Computed values

Within r2SCAN meta-GGA, ordered SrZr0.5Ti0.5O3 [P21/c, monoclinic] is found to have a shear modulus of 87 GPa and a Young's modulus of 224 GPa. AcPt3 [Pm-3m] was studied in r2SCAN meta-GGA, where its net moment equals 0.00 μB per atom. Within r²SCAN+rVV10, a (10-12) slab of MoN2 [P63/mmc, hexagonal] is found to have a surface energy of 3.02 J/m². BiGeBO5 [P31, trigonal] was studied in r2SCAN meta-GGA, where its bulk modulus equals 135 GPa. Within r2SCAN meta-GGA, Pt15TcS16 [C2/m] is found to have a density of 10.61 g/cm³, an energy above competing phases of 101 meV/atom and a cohesive energy of 4.79 eV/atom. Within r2SCAN meta-GGA, the (10-11) surface of LaTiSbO6 [P312] is found to have a surface energy of 0.98 J/m². H in an interstitial position (H_i) in α-SnSe [Pnma, orthorhombic] was studied in the study of a defect (r²SCAN+rVV10, against HSE06's band edges), where its defect's formation energy in mid-gap, under the growth that favours it equals 1.55 eV. Within r2SCAN meta-GGA, Na4RuIr3Ge4 [P-4m2, tetragonal] is found to have a density of 7.48 g/cm³, an energy above competing phases of 2 meV/atom, a cohesive energy of 4.32 eV/atom and a states at Fermi level of 0.34 per eV per atom. Within HSE06 hybrid DFT, AlSbI4Br2 [P-1] is found to have a theoretical least direct gap of 2.76 eV and a theoretical band gap with spin-orbit coupling of 2.47 eV. NaB3N [P-3m1] was studied in HSE06 hybrid DFT, where its theoretical least direct gap equals 2.45 eV. Ba2HfTaO6 [P4/mmm, tetragonal] was studied in r2SCAN meta-GGA, where its shear modulus equals 100 GPa and its Young's modulus equals 254 GPa. Within DD-r²SCANH with spin-orbit coupling, ScInSe3 [Cmc21, orthorhombic] is found to have an excess of the least direct gap over the band gap by DD-r2SCANH of 0.13 eV. Within r²SCANh, BaMg2Ga2N4 [P4/m, tetragonal] is found to have a theoretical least direct gap of 2.86 eV, a density of 5.31 g/cm³ and an energy above competing phases of -23 meV/atom. Cd3(CO3)(SeO3)(OH)2 [Pnma, orthorhombic] was studied in r2SCAN meta-GGA, where its net moment equals 0.00 μB per atom. A neutral missing Ga atom (VGa) in CuAu-type In0.5Ga0.5As was studied in r²SCAN+rVV10, where its change of the net moment by a vacancy equals 0.00 μB. Ca3Y2Hf7Al2Te5 [I4/mmm, tetragonal] was studied in DFT (PBEsol), where its shear modulus equals 38 GPa and its Young's modulus equals 97 GPa. Within r2SCAN meta-GGA, FeO [C2/m] (remark: the magnetic order is undecided) is found to have a largest atomic moment of 3.41 μB, a magnetisation of 0.00 T and a lead of parallel spins over the best other order of -0.4 meV per magnetic atom. Experimentally, FeO (Fm-3m) has an ordered moment of 4.03 μB (for Fe, for the composition Fe₀.₉₉O, at 8 K, by neutron diffraction, on a powder). N2O4 [P21/c] was studied in r²SCAN+rVV10, where its bulk modulus equals 13 GPa. Measurements on N2O4 (ionic nitrosonium nitrate) find a bulk modulus of 45 GPa (zero-pressure value from equation of state). Within r2SCAN meta-GGA, ScAl7O12 [Pc, monoclinic] is found to have a volume of 8.8 Å³ per atom. ReTe3 [I4mm, tetragonal] was studied in r²SCAN+rVV10, where its largest atomic moment equals 0.45 μB, its magnetisation equals 0.00 T, its size of the spin polarisation at Fermi level equals 0.00 % and its lead of parallel spins over the best other order equals -23 meV per magnetic atom. Within r²SCAN+rVV10, the (10-11) surface of AcGa2 [P6/mmm] is found to have a work function of 3.53 eV. K2Ni(CN)4 [P21/c, monoclinic] was studied in r2SCAN meta-GGA, where its mean surface energy of the equilibrium shape equals 0.13 J/m², its share of the equilibrium shape on its main form of face equals 63 %, its flatness of the equilibrium shape equals 1.48, its elongation of the equilibrium shape equals 1.41 and its formation energy of a 5 nm particle equals -0.173 eV per atom. Within r²SCANh, TlAgZn14S16 [P3m1, trigonal] is found to have a theoretical band gap of 1.25 eV. Within r²SCAN+rVV10, a (20-21) slab of RbScO2 [P63/mmc, hexagonal] (remark: may be polar) is found to have a surface energy of 0.95 J/m². Within HSE06, as a correction to r²SCAN+U+rVV10, the (100) surface of Ni2TiO4 [Fd-3m] (remark: about 1.1 eV less on a face of like energy) is found to have an ionisation energy by HSE06 of 7.66 eV and an electron affinity by HSE06 at the most stable face of 3.73 eV. Ni29Ir2O32 [R-3m] was studied in r²SCAN+U, where its net moment equals 0.03 μB per atom. Within G0W0 with spin-orbit coupling, Y4TiGe3O14 [R-3m, rhombohedral] is found to have a theoretical band gap of 5.16 eV. ordered Cd0.5Zn0.5O [I-42d, tetragonal] was studied in HSE06 hybrid DFT, where its theoretical least direct gap equals 1.48 eV, its theoretical band gap with spin-orbit coupling equals 1.47 eV, its density equals 6.25 g/cm³ and its energy above competing phases equals 30 meV/atom. Within r²SCAN+rVV10, Cs3LiCuCl5 [Pnma, orthorhombic] is found to have a volume of 30.9 Å³ per atom. Within r2SCAN meta-GGA, CsLaV2O7 [P63/mmc] is found to have a shear modulus of 23 GPa and a Young's modulus of 61 GPa. Within HSE06 hybrid DFT, Mg7Zn3O10 [P-6m2] is found to have a complexity factor of the electrons in HSE06 of 1, an electron mass in HSE06, in the lightest direction of 0.34 mₑ, an electron mass in HSE06, in the heaviest direction of 0.39 mₑ, a least vertical distance from the electrons' band to the next, near its edge, in HSE06 of 0.32 eV, an assured complexity factor of the electrons in HSE06 of 1 and an assured density-of-states mass of the electrons in HSE06 of 0.35 mₑ. ordered Zn7In0.5Ga1.5O10 [P21/m, monoclinic] was studied in r2SCAN meta-GGA, where its volume equals 11.6 Å³ per atom.